DFT results

[hybrid DFT (HSE06)] IrMn [P4/mmm, No. 123], +1.5% biaxial strain parallel to (001), zero out-of-plane strain: magnetization M = 0.13 μB per atom
[DFT-PBEsol] SnO2 [I-42d, No. 122]: C33 = 11.25 GPa, C44 = 3.92 GPa, ν_VRH = 0.317, longitudinal wave velocity of the polycrystalline aggregate = 2.248 km s⁻¹, polycrystalline transverse sound velocity = 1.164 km s⁻¹, ΘD (elastic) = 138.5 K; vs experimental value: SnO2 (P42/mnm): longitudinal speed of sound 7.046 km/s (single crystal, Voigt-Reuss-Hill average of ultrasonic elastic constants), transverse speed of sound 3.75 km/s (polycrystal, ultrasonic); SnO2 (rutile, P42/mnm): Poisson's ratio 0.294 (298 K, Hill average from single-crystal constants, ultrasonic pulse), Debye temperature 563 K
[DFT-PBEsol] Cs4Ca4AsPSb2 [Aem2], at 1.5 GPa: theoretical band gap Eg = 1.58 eV
[DFT (r2SCAN)] MnCr4Al [F-43m, No. 216]: density = 6.476 g cm⁻³, nearest-neighbor distance averaged over all atoms = 2.482 angstrom, length of lattice vector a = 6.675 angstrom, Mn-site bond length averaged over the 16 nearest neighbours = 2.800 angstrom
[MACE-MPA-0 (machine-learned potential)] AlNbO4 [P2/c, No. 13]: ΔHf = -2.90 eV atom⁻¹
[DFT (LDA)] Nb3Ir2PdZnIn2 [Amm2, No. 38] (remark: doubtful: it includes the strain energy of another functional's geometry): ΔHf = -0.34 eV atom⁻¹
[PET-OMat-S (machine-learned potential)] Mn2Hg5Ga [Pbam] (remark: not the ground state; without LO-TO splitting): highest optical phonon frequency at Γ = 238 1/cm
[DFT-PBEsol] In4NSb3 [Pmm2, No. 25]: DOS within ~0.2 eV of EF = 0.144 states/eV per atom